First-principles data

When AsF$_5$ (space group I4/m) is calculated with GW (G0W0@PBEsol), the theoretical smallest direct gap is 8.266 eV. When Ta$_3$VO$_{10}$ (space group Amm2) is calculated with DFT-r2SCAN (remark: doubtful), the hole mass (harmonic mean over directions) is 3.983 m_e. When Ba$_2$CaTi$_3$O$_9$ (space group Amm2) is calculated with MACE-MPA-0+D3(BJ) (machine-learned potential), the volume is 12.6 Å³ per atom. We ran DFT-r2SCAN on Au2Pb (space group Fd-3m) (+3.6% biaxial strain in the (110) plane) and found that its energy relative to the unstrained cell is 16.33 meV/atom and its mean in-plane stress, positive in tension is 3.059 GPa. We ran DFT-PBE on Cd$_4$TeS$_3$ (space group P$\bar{4}$3m) (uniaxial strain ∥ [111]: +1.6%) and found that its hole mass (harmonic mean over directions) is 0.236 m_e. In experiments on SiO2 (P3121), the volume is 12.58 Å³/atom (diffraction). When SiO$_2$ (space group I$\bar{4}$m2) is calculated with DFT-PBEsol, the volume is 21.2 Å³ per atom. We ran DFT-r2SCAN on TiFeH$_2$ (space group Cmmm) (Cmmm symmetry prior to relaxation) and found that its density of states within about 0.2 eV of the Fermi level is 0.561 states/eV per atom, its spin polarisation near the Fermi level is -15.64 % and its largest spin moment on one atom is 2.010 μB. We ran MACE-MPA-0 (machine-learned potential) on GaNbO4 (space group P21/c) (remark: without LO-TO splitting) and found that its highest zone-center phonon frequency is 724 cm⁻¹. When Pt$_2$Ge (space group P6$_3$/mmc) is calculated with DFT-PBE (remark: doubtful: it includes the strain energy of another functional's geometry), the formation energy is -0.18 eV per atom. We ran PW91 on In$_3$ScO$_6$ (space group R32) (remark: doubtful: it includes the strain energy of another functional's geometry) and found that its energy relative to the R3 order is -0.381 meV/atom. When PdNi (space group R-3m) (on the lattice of CoNi) is calculated with BLYP, the net magnetic moment is 0.48 μB per atom. When MnAs$_2$O$_6$ (space group P$\bar{3}$1m) is calculated with DFT-PBEsol, the formation energy is -1.24 eV per atom. When AlNi (space group R$\bar{3}$m) is calculated with DFT-PBEsol, the density of states within about 0.2 eV of the Fermi level is 0.390 states/eV per atom and the mean Fermi velocity is 6.459 10⁵ m/s. When K$_6$MnO$_4$ (space group P6$_3$mc) (FM spin arrangement) is calculated with vdW-DF-C09, the net magnetic moment is 0.45 μB per atom. When PtAg$_3$ (space group Pm$\bar{3}$m) is calculated with DFT-PBE, the mean distance to the nearest neighbour is 2.890 Å, the lattice constant a is 4.087 Å and the mean distance from the Ag site to its 12 nearest neighbours is 2.890 Å. When Zr$_2$SSe$_3$ (space group P$\bar{3}$m1) (P$\bar{3}$m1-ordered, unlike-pair fraction 25%) is calculated with rev-vdW-DF2 (remark: doubtful: the gap is so narrow that the bands may be inverted), the mean electron effective mass is 0.47 electron masses. We ran LAK on tetragonal ordered Ba0.5Sr0.5HfO3 (space group P4/mmm) and found that its volume is 14.4 Å³ per atom. We ran PET-MAD-S 1.6 (machine-learned potential) on MgCdHg$_2$Te$_4$ (space group Pmm2) and found that its shear modulus (Hill average) is 10.99 GPa, its Young's modulus (Hill average) is 30.11 GPa, its Poisson's ratio (Hill average) is 0.370, its longitudinal speed of sound in a polycrystal is 2.924 km/s, its transverse speed of sound in a polycrystal is 1.329 km/s and its elastic Debye temperature is 136.4 K. We ran revPBE+D3(BJ) on AgMgSb (space group P4/nmm) (on the lattice of KMgSb) (remark: doubtful: the gap is so narrow that the bands may be crossed or inverted) and found that its theoretical smallest direct gap is 0.529 eV. We ran DFT (LDA) on SnPtS4 (space group P-3m1) and found that its mean electron effective mass is 0.39 electron masses. We ran HSE06@PBE on InGaAlP$_3$ (space group P3m1) ((11$\bar{2}$0) biaxial strain, ε = +0.75%) and found that its theoretical smallest direct gap is 1.936 eV. When RhCo$_2$Ag (space group P3m1) is calculated with DFT-PBEsol, the density of states within about 0.2 eV of the Fermi level is 0.784 states/eV per atom, the mean Fermi velocity is 3.755 10⁵ m/s, the spin polarisation near the Fermi level is -24.08 % and the largest spin moment on one atom is 1.815 μB. We ran AM05 on Mg4Al6O12S (space group I-43m) (remark: doubtful) and found that its hole mass (harmonic mean over directions) is 3.106 m_e. We ran SCAN on NbV$_3$O$_8$ (space group Cmmm) and found that its net magnetic moment is 0.33 μB per atom.